According to r2SCAN, strontium iron niobate (P4/mmm, no. 123) (+4.5% biaxial strain in the (110) plane, other dimensions held) has a density of states within about 0.2 eV of the Fermi energy of 0.147 states/eV per atom, a near-EF spin polarization of -65.91 %, a largest on-site spin moment of 4.022 μB, a strain energy of 52.64 meV/atom and an average in-plane stress (tensile positive) of 13.51 GPa.

According to Buckingham (force field), titania(B) (at 2 GPa) (remark: without LO-TO splitting) has a highest optical phonon frequency at Γ of 939 cm^-1. Experimentally, TiO2 (C2/m) has a highest zone-centre phonon of 857 cm⁻¹ (nanostructure, Raman spectroscopy).

At the PBE0@PBE level, boron nitride (P-6m2, no. 187) (+1.6% biaxial strain in the (0001) plane) shows a calculated minimum vertical band gap of 6.389 eV. Experiment gives BN (hexagonal (layered), P63/mmc) a smallest direct gap of 6.42 eV (film, 300 K, photocurrent excitation spectroscopy).

At the rVV10 level, TiPtSe4 (P2/m, no. 10) shows a density ρ of 6.815 g cm⁻³, a mean nearest-neighbour (NN) spacing of 2.588 Å, a unit-cell parameter a of 5.860 Å, a b of 3.720 Å, a lattice constant c of 6.247 Å and an interaxial angle β in the conventional cell of 91.11 °.

At the PBE level, O3-type sodium thiochromite (-3% biaxial strain in the (0001) plane) (remark: without LO-TO splitting) shows a highest optical phonon frequency at Γ of 332 cm^-1.

According to HSEsol, GeSi2O6 (C222) has a calculated bandgap energy of 6.6 eV.

At the optB88-vdW level, trisodium arsenide (Fm-3m, no. 225) (-0.5% uniaxial strain along [110]) shows a lowest q = 0 optical phonon frequency ν_opt (minus sign if imaginary) of 93.72 cm^-1.

At the PBE level, WVCN (P2/m) shows a density of states within about 0.2 eV of the Fermi energy of 0.316 states/eV per atom.

According to non-SCC DFTB (tight binding), SiO2 (P6322) (+1.5% biaxial strain in the (11-20) plane) has a V/N of 15 A^3/atom. Measurements on unstrained SiO2 (P3221) find a volume of 12.56 Å³/atom (298 K, diffraction).

At the PBEsol level, ScPb2AsO6 (Fm-3m, no. 225) shows a formation energy per atom of -1.9 eV per atom.

According to PBE, HfSiN2O (Cm, no. 8) has a direction-averaged hole mass mh (harmonic mean) of 1.452 mₑ.

At the PET-OMat-S (machine-learned potential) level, ordered W0.5Mo0.5Si2 (P2, no. 3) (+2% biaxial strain in the (001) plane) shows a strain energy of 14.40 meV/atom and an average in-plane stress (tensile positive) of 8.298 GPa.

According to PET-OMat-S (machine-learned potential), MnFe3 (R-3m, no. 166) (+0.5% biaxial strain in the (11-20) plane) has a strain energy of 0.608 meV/atom and an average in-plane stress (tensile positive) of 1.646 GPa.

At the HSE06@PBE level, an isolated sheet of ordered Bi2Te1.5Se1.5 (+0.75% biaxial strain in its plane) shows a calculated bandgap energy of 1.3 eV.

According to mBJ, ordered Si0.5Ge0.5 (R3m, no. 160) has a calculated bandgap energy of 1.0 eV. In experiments on Si0.5Ge0.5 (alloy, amorphous), the optical gap is 1.45 eV (film, hydrogenated a-Si,Ge:H, about 50 at.% Ge, glow discharge, Tauc plot).

According to PW91, Hg2Cd2SeSTe2 (Pmm2, no. 25) has a formation energy per atom of -0.4 eV per atom.

According to PBEsol, ZrTa2C3 (C2/m, no. 12) (+2.25% biaxial strain in the (001) plane, other dimensions held) has a mean nearest-neighbour (NN) spacing of 2.266 Å, a minimum distance from Ta to its nearest neighbors of 2.243 Å and a d_max from Ta to its first coordination shell of 2.298 Å.

According to r2SCAN, Cd3HgZn2S6 (Cm, no. 8) (+2.4% uniaxial strain along [100], other dimensions held) has a mean nearest-neighbour (NN) spacing of 2.443 Å, a minimum distance from S to its nearest neighbors of 2.365 Å and a d_max from S to its first coordination shell of 2.613 Å.

According to PBE, Ge5S4Se (Immm) has a formation energy per atom of -0.2 eV per atom.

According to MACE-MPA-0 (machine-learned potential), ZrVAl6 (P4/mmm, no. 123) (+0.75% shear strain between [110] and [001]) has a strain energy of 0.218 meV/atom and a shear stress component of 0.593 GPa.

According to PBE, ordered W0.75Mo0.25C (Amm2, no. 38) (+2.25% uniaxial strain along [100]) has a density of states within about 0.2 eV of the Fermi energy of 0.171 states/eV per atom, a strain energy of 9.077 meV/atom and an axial stress under uniaxial loading (tensile positive) of 12.66 GPa.

According to PBEsol, TaTi3Zn2Si2 (C2/m) has a density ρ of 7.285 g cm⁻³ and a mean nearest-neighbour (NN) spacing of 2.722 Å.

At the PBE level, In3AlP2N2 (Cm, no. 8) shows a V/N of 19 A^3/atom.

At the LDA level, PbAs2S2Te2 (R-3m, no. 166) (remark: without LO-TO splitting) shows a highest optical phonon frequency at Γ of 259 cm^-1.